First-principles data

Within LAK, Nb1 Se8 Ta2 W1 (Pmm2) is found to have a density of states within about 0.4 eV of the Fermi level of 0.498 states/eV per atom.

Al4 Ir3 Pt1 (Im-3m) was studied in DFT-PBEsol, where its density of states within about 0.2 eV of the Fermi level equals 0.540 states/eV per atom.

10H-SiC (P3m1) was studied in DFT-HSE06, where its computed band gap equals 2.94 eV. Measurements on SiC (4H, P63mc) find a band gap of 3.28 eV (p-type).

Cd1 Hf1 O7 Si2 (C2) was studied in DFT-r2SCAN (remark: doubtful: two programs disagree under PBEsol), where its lattice constant b equals 8.560 Å and its mean distance from the Hf site to its 6 nearest neighbours equals 2.072 Å.

Co1 Cu1 Ir1 Ti1 (Pmmm) was studied in MS2, where its net magnetic moment equals 0.24 μB per atom.

Within PET-OMat-S (machine-learned potential), La3 Mg3 Pd1 Pt2 (P-62m) (-1% isotropic strain within the (0001) plane) is found to have an energy relative to the unstrained cell of 0.898 meV/atom and a mean in-plane stress, positive in tension of -0.616 GPa.

As2 Nb1 (C2/m) (+2.4% isotropic strain within the (001) plane) was studied in DFT-r2SCAN, where its volume equals 18.8 Å³ per atom. In experiments on unstrained As2 Nb1 (C2/m), the volume is 18.01 Å³/atom (295 K, diffraction).

Ag3 Cu1 Te8 Y4 (P-4) (at the lattice parameters of Ag3CuIn4Te8) was studied in DFT-PBEsol, where its mean electron effective mass equals 1.05 electron masses.

B2 Ca1 Se6 Y1 (R-3) was studied in DFT-r2SCAN, where its volume equals 26.3 Å³ per atom.

MgZnSe2 (R3m) was studied in DFT (LDA), where its mean electron effective mass equals 0.13 electron masses.

K2HgSnS4 (C2) was studied in M08-HX, where its computed smallest direct gap equals 5.173 eV.

Within EAM (force field), Fe3 Ni4 Pt1 (Pmmm) is found to have a lowest optical phonon at the zone centre (negative if imaginary) of 65.84 cm⁻¹.

Within PET-OMat-S (machine-learned potential), ZrTi2C (Cmmm) is found to have a volume of 16.0 Å³ per atom.

Within MS0, Sc3Co2Al4 (P-6) (spins ferromagnetic) is found to have a computed band gap of 0.00 eV.

Within r2SCAN+SOC, Mo2Mn (I4/mmm) (on the lattice of Nb2Mn) is found to have a density of states within about 0.2 eV of the Fermi level of 0.929 states/eV per atom, a largest spin moment on one atom of 3.477 μB and a largest orbital moment on one atom, in size of 0.020 μB.

Within PBEsol+DMFT, Fe1 Re7 (Fm-3m) (at the lattice parameters of Mn7Fe) is found to have a largest lasting moment of a d shell in the paramagnet of 0.153 μB, a largest instantaneous moment of a d shell of 1.649 μB and a mass enhancement of the quasiparticles of 1.050.

C6HI2N3O6 (C2) was studied in HSE06+D3, where its volume equals 15.7 Å³ per atom.

FeCoNi4 (P21/m) was studied in EAM (force field), where its lowest optical phonon at the zone centre (negative if imaginary) equals 111.7 cm⁻¹.

Ni1 Re1 Sn1 (F-43m) was studied in DFT-PBEsol, where its elastic Debye temperature equals 272.8 K.

Within DFT-r2SCAN, Ga1 In3 N2 Sb2 (Pm) (under uniaxial strain of -1.2% in the [001] direction) is found to have a volume of 21.1 Å³ per atom.

cubic CdSe (F-43m) (+0.8% isotropic strain within the (110) plane) was studied in SCAN, where its computed band gap equals 0.89 eV. When unstrained CdSe (zincblende, F-43m) is measured, the band gap is 1.7 eV (300 K).

Within DFT-PBEsol, Fe1 Ga3 Ge2 Sc3 (P-62m) (+1% isotropic strain within the (10-10) plane) is found to have a density of states within about 0.2 eV of the Fermi level of 0.362 states/eV per atom, an energy relative to the unstrained cell of 2.039 meV/atom and a mean in-plane stress, positive in tension of 2.027 GPa.

Within DFT (LDA), Cu8 Hg1 (I4/mmm) is found to have a density of states within about 0.2 eV of the Fermi level of 0.301 states/eV per atom.

Co1 Mo1 O6 Y2 (R-3) was studied in r2SCAN-L (remark: not the ground state; doubtful: it includes the strain energy of another functional's geometry), where its formation energy equals -2.59 eV per atom.

Sr4Se3 (R-3m) was studied in DFT-r2SCAN, where its formation energy equals -2.00 eV per atom.

Within MACE-MPA-0 (machine-learned potential), In4Pb (P-3m1) is found to have an elastic constant C44 of 3.67 GPa, a Poisson's ratio (Hill average) of 0.431, a longitudinal speed of sound in a polycrystal of 2.213 km/s, a transverse speed of sound in a polycrystal of 0.772 km/s and an elastic Debye temperature of 85.61 K.

Ca1 Cu2 Se2 (P-3m1) was studied in DFT-PBEsol, where its mean electron effective mass equals 0.10 electron masses.

In6 Pt1 Rh2 (P-3m1) (at the lattice parameters of Mg6Rh2Pt) was studied in SOGGA11, where its density of states within about 0.2 eV of the Fermi level equals 0.380 states/eV per atom.

Within MACE-MPA-0+D3(BJ) (machine-learned potential), Al1 Ga1 O7 Zn4 (P63/mmc) is found to have a volume of 11.2 Å³ per atom.

Al1 Li1 Ni2 (P4/mmm) was studied in TM (remark: doubtful: it includes the strain energy of another functional's geometry), where its formation energy equals -0.29 eV per atom.

Within MACE-MPA-0 (machine-learned potential), Al1 As2 Ga3 Sb2 (R3m) is found to have a formation energy of -0.25 eV per atom.

Within HSE06+D3(BJ), S (P42/mnm) (at 4 GPa) (remark: doubtful) is found to have a density of states within about 0.2 eV of the Fermi level of 0.279 states/eV per atom and a mean Fermi velocity of 10.43 10⁵ m/s.